Calculated properties

IrGe (space group Pnma) / AM05 / volume 15 Å³ per atom; vs experimental value: volume 15.37 Å³/atom (diffraction)
Hg3Cs2S4 (space group Ibam) / PBE0 / volume 30 Å³ per atom; vs experimental value: volume 29.19 Å³/atom (293 K, diffraction)